Computed values

According to TM, VPt2S5Se (P3m1) (remark: doubtful: it includes the strain energy of another functional's geometry) has a formation energy of -0.53 eV per atom.

At the r2SCAN+D3(BJ) level, orthorhombic InSbSe3 (Cmc21) (+1.5% uniaxial deformation along [100]) shows an energy relative to the unstrained cell of 1.313 meV/atom and a uniaxial stress, positive in tension of 1.042 GPa.

According to PET-MAD-S 1.6 (machine-learned potential), monoclinic Pb5SnS6 (C2/m) has a volume of 26.5 Å³ per atom.

According to MS-B86bl, Al4As3Sb (P-4m2) has a volume of 25.0 Å³ per atom.

At the DFT-LDA level, Cd3NCl2I (Pm) shows an electron effective mass of 0.17 electron masses.

At the DFT-LDA level, GaAlBiSb (Cc) (remark: doubtful: it includes the strain energy of another functional's geometry) shows an energy of mixing from GaAlBi2 and GaAlSb2 in the I-42d structure of 3.031 meV/atom.

At the r2SCAN meta-GGA level, Li5H4F (R-3m) shows a static dielectric constant of 11.9.

According to DFT-LDA, tetragonal CaAgZnSi2 (I-4m2) (ε_biax = -1.5% in the (001) plane) has a density of states within about 0.2 eV of the Fermi level of 0.189 states/eV per atom, an energy relative to the unstrained cell of 4.162 meV/atom and a mean in-plane stress, positive in tension of -2.490 GPa.

At the MACE-MPA-0 (machine-learned potential) level, tetragonal Pd2InHf (P4/mmm) shows a volume of 18.6 Å³ per atom.

According to DFT (PBEsol), Al3InS4Se2 (Cm) has a volume of 25.5 Å³ per atom.

According to DFT (PBEsol), CsScTe2 (Ama2) has a transverse speed of sound in a polycrystal of 0.928 km/s and an elastic Debye temperature of 85.28 K.

At the PET-OMat-S+D3(BJ) (machine-learned potential) level, orthorhombic S (Cmme) (at 1.5 GPa) (remark: doubtful: it relaxed to a cell whose proportions differ from the given one's by over 8%; without LO-TO splitting) shows a highest zone-center phonon of 741 cm⁻¹. In experiments on S (Fddd) at ambient pressure, the highest zone-centre phonon is 476.8 cm⁻¹ (vibrational spectroscopy below 20 K).

At the r2SCAN meta-GGA level, KRbLaYTe4 (P2/m) (+0.8% biaxial strain in the (001) plane) shows an energy relative to the unstrained cell of 0.865 meV/atom and a mean in-plane stress, positive in tension of 0.443 GPa.

According to SevenNet-0 (machine-learned potential), tetragonal Ta3W2Ru (P4/mmm) has a formation energy of -0.26 eV per atom.

According to DFT (PBEsol), orthorhombic Al4NAs3 (Amm2) has a computed band gap of 0.00 eV.

At the PBEsol on HSE06 bands + SOC level, half-Heusler LiZnAs (at 3 GPa) shows an electron mobility at 300 K (mean over directions) of 270.9 cm²/(V s) and a hole mobility at 300 K (mean over directions) of 254.5 cm²/(V s). Experimentally, LiZnAs (F-43m) has a hole mobility of 30 cm²/(V s) (1e+17 carriers per cm³, 295 K, Hall mobility, Hall effect). Experimentally, LiZnAs (F-43m) at ambient pressure has an electron mobility of 4.8 cm²/(V s).

At the DFT (PBEsol) level, rhombohedral TiNbMo3 (R3m) shows a formation energy of -0.15 eV per atom.

According to HSE06 hybrid DFT, monoclinic AgAs3O6 (P2/m) has a formation energy of -0.43 eV per atom.

According to r2SCAN meta-GGA, tetragonal ordered Sr0.5Ca0.5O (I41/amd) (+3% uniaxial deformation along [110]) has a computed band gap of 3.89 eV.

According to AM05, tetragonal MgZn2O3 (I-4m2) has a volume of 12.0 Å³ per atom.

According to r2SCAN+rVV10, RbBiSeTe (R3m) has an electron effective mass of 0.18 electron masses.

At the SevenNet-0 (machine-learned potential) level, rhombohedral LiCuHfBr6 (R3) shows a formation energy of -1.32 eV per atom.

According to r2SCAN meta-GGA, Ti5Co (Cmmm) has a volume of 15.6 Å³ per atom.

At the HISS level, monoclinic Ag2AuTeSe3Br (Cm) shows a computed band gap of 1.45 eV.